Calculated properties

1. Mo<sub>3</sub>WPt<sub>8</sub> (C2/m): GGA-PBEsol volume 14.9 Å³/atom
2. Ba<sub>3</sub>CaTe<sub>4</sub> (Cmmm), point defect Ca<sub>i</sub><sup>×</sup>, 32 atoms per supercell: r²SCAN maximum change in position of a host atom 0.449 Å
3. Hf<sub>2</sub>RuGe<sub>2</sub>(100) slab (P4/mbm), 6.4 Å thick film: HSE06 electronic density of states near the Fermi level (within about 0.2 eV) 0.468 states/eV per atom
4. Ru<sub>3</sub>CuAl<sub>2</sub>(10-10) slab (P-3m1), 10.9 Å thick film: GGA-PBEsol surface energy per unit area 2.52 J m⁻²
5. Sr2YSbO6 (R-3): vdW-DF2 harmonic mean of the directional hole effective masses 3.506 m_0
6. Au5Ag (Cmmm): HSE06 calculated bandgap energy 0.00 eV
7. Y<sub>6</sub>BS<sub>5</sub> (C2/m): GGA-PBEsol bulk modulus B 96 GPa
8. Rh4Pd (Immm), (001) surface, 20.2 Å film: GGA-PBEsol electronic density of states near the Fermi level (within about 0.2 eV) 1.669 states/eV per atom
9. InAl<sub>5</sub>Sb<sub>2</sub>As<sub>4</sub> (Pm): TPSS (remark: doubtful: it includes the strain energy of another functional's geometry) mixing energy relative to InAl<sub>5</sub>Sb<sub>6</sub> and InAl<sub>5</sub>As<sub>6</sub> in the Pm structure 35.98 meV atom⁻¹
10. KNa4I5 (I4/mmm), (110) surface, 9.8 Å film: GGA-PBEsol surface energy per unit area 0.10 J m⁻²
11. RuCoAl<sub>2</sub> (P4mm), point defect Au<sub>Co</sub> (site 3 of 3), substitution level 1/12: r²SCAN electronic density of states near the Fermi level (within about 0.4 eV) 0.500 states/eV per atom
12. ZrTi<sub>2</sub>C<sub>3</sub>(110) slab (I4/mmm), 6.7 Å thick film: LDA electronic density of states near the Fermi level (within about 0.2 eV) 0.222 states/eV per atom
13. NaLiTe (P-62m), point defect I<sub>Te</sub> (next to 6 Li and 3 Na), substitution level 1/9: BLYP (remark: doubtful) total spin moment per cell 0.002 μB, maximum spin magnetic moment on a single atom 0.000 μB
14. MgZnO<sub>2</sub> (I-42d), point defect Mn<sub>Zn</sub>, biaxial ε<sub>∥</sub> = +0.75% on (001), doping level 1/8: GGA-PBEsol total spin moment per cell 5.001 μB, maximum spin magnetic moment on a single atom 4.271 μB
15. Cd<sub>5</sub>S<sub>3</sub>Se<sub>2</sub> (Imm2): RS-DDH calculated largest E<sub>g</sub> near the Fermi energy 1.726 eV, calculated electronic gap between occupied and empty levels 1.726 eV
16. InAl<sub>4</sub>P<sub>4</sub>Sb (R3m), point defect V<sub>P</sub><sup>×</sup> (site 1 of 4), 40 atoms per supercell: HSE06 (remark: doubtful) total spin moment per cell 0.500 μB, maximum spin magnetic moment on a single atom 0.066 μB
17. MgLa<sub>2</sub>(001) slab (Cmcm), 5.7 Å thick film: HSE06 (remark: doubtful: the cells may differ in a second way, such as a distortion that only some of them made, so their differences needn't come from the stated change) electronic density of states near the Fermi level (within about 0.2 eV) 1.011 states/eV per atom
18. Cu<sub>5</sub>Zn<sub>4</sub>Sn (P4/mmm): TM electronic density of states near the Fermi level (within about 0.4 eV) 0.255 states/eV per atom
19. Sn<sub>3</sub>Si<sub>5</sub>Ge<sub>8</sub> (Pm), point defect Sb<sub>Sn</sub> (site 1 of 3), substitution level 1/6: HSE06 calculated largest E<sub>g</sub> near the Fermi energy 0.282 eV, calculated electronic gap between occupied and empty levels 0.000 eV
20. SrMgLaIn (F-43m), (110) surface, 8.4 Å film: HSE03 work function 3.29 eV
21. HfSeH2 (R-3m), sheet, 2 layers: TASK electron affinity χ 4.35 eV
22. CaPbS<sub>2</sub> (P4/mmm): GGA-PBEsol bulk modulus B 60 GPa
23. Sr2AlNbO6 (Fm-3m), Fe substituting for Al, 1 in 4: r²SCAN total spin moment per cell 5 μB, maximum spin magnetic moment on a single atom 4.037 μB
24. Sc4Rh8Zn2InGe (C2/m): GGA-PBEsol volume 14.9 Å³/atom
25. CaTiF<sub>6</sub> (Fm-3m): optB86b-vdW calculated largest E<sub>g</sub> near the Fermi energy 4.788 eV, calculated electronic gap between occupied and empty levels 4.788 eV
26. AlSiP<sub>3</sub> (Pnma): PET-OMAD-S (machine-learned potential) volume 17.5 Å³/atom; vs experiment: volume 17.61 Å³/atom (diffraction)
27. MgAc<sub>2</sub>O<sub>4</sub> (I4/mmm), point defect N<sub>O</sub> (next to 2 Mg), substitution level 1/20: HSE06 calculated largest E<sub>g</sub> near the Fermi energy 2.305 eV, calculated electronic gap between occupied and empty levels 2.305 eV, total spin moment per cell 1 μB, maximum spin magnetic moment on a single atom 0.668 μB
28. CV<sub>2</sub> (Pbcn): HSE06 electronic density of states near the Fermi level (within about 0.4 eV) 0.361 states/eV per atom
29. SrSc<sub>2</sub>O<sub>4</sub> (Cmcm), point defect Pb<sub>Sc</sub>, substitution level 1/12: r2SCAN+rVV10 substitution energy E<sub>sub</sub> 7.94 eV
30. Ba<sub>2</sub>MgAu (R3m), point defect Pb<sub>Mg</sub>, substitution level 1/7: HSE06 substitution energy E<sub>sub</sub> -0.74 eV
31. NbCu<sub>2</sub> (P6<sub>3</sub>/mmc), point defect V<sub>Cu</sub><sup>×</sup> (site 1 of 2), 36 atoms per supercell: r²SCAN electronic density of states near the Fermi level (within about 0.4 eV) 1.056 states/eV per atom
32. MnPd<sub>5</sub> (Amm2), point defect Mn<sub>Pd</sub><sup>×</sup> (site 3 of 3), supercell of 36 atoms, under palladium-rich conditions: GGA-PBEsol E<sub>form</sub> 0.15 eV